Simulation summary

compound; symmetry; system; method; remark; volume [Å³ per atom]; lab value
Tl2Ga2Se3Te; P3m1, #156; -; SevenNet-0+D3(BJ) (machine-learned potential); -; 29.0; -
wurtzite indium monoantimonide; P6_3mc, #186; initial space group Cmc21; PBEsol; -; 34.7; InSb (F-43m): volume 33.98 Å³/atom (diffraction)
Cr2HfZrN4; Cmmm; -4.5% biaxial strain in the (001) plane; SevenNet-l3i5 (machine-learned potential); -; 10.3; -
GeSi3O8; P3, #143; -; rigid-ion Morse (force field); -; 17.6; -
RuPdGe2; P2_1, #4; -; LDA; -; 14.3; -
α-caesium lead triiodide; -; -; PET-MAD-S 1.6+D3(BJ) (machine-learned potential); -; 50.0; CsPbI3 (Pnma): volume 44.51 Å³/atom (295 K, diffraction)
In2Al3P3As2; R3m, #160; -; GFN1-xTB (tight binding); -; 23.3; -
Al4AsSb3; Cm; -0.75% biaxial strain in the (010) plane; PET-OMat-S (machine-learned potential); -; 28.1; -
PbCdSeTe; R3m, #160; ε_[11-20] = -3%, uniaxial; r2SCAN; -; 28.4; -
GaAlNSb; R3m, #160; -; MACE-MPA-0 (machine-learned potential); doubtful: it relaxed to a cell whose proportions differ from the given one's by over 8%; 18.5; -
B-type scandium sesquioxide; -; -; PBEsol; -; 11.0; Sc2O3 (Ia-3): volume 11.89 Å³/atom (296 K, diffraction)
Mo4SeTe7; P3m1, #156; (0001)-plane biaxial strain: +0.5%; LDA; -; 24.0; -
Be2YN2Cl; P-6m2, #187; (0001)-plane biaxial strain: +1.6%; PBE; -; 12.2; -
Fe4CoO5; I4/mmm, #139; -; PBEsol; -; 9.5; -
Sc8InGaAl2N12; P-1, #2; (001)-plane biaxial strain: -1.5%; r2SCAN; -; 10.6; -
Ge4SnS3Te2; I4mm, #107; -; SevenNet-l3i5 (machine-learned potential); -; 25.1; -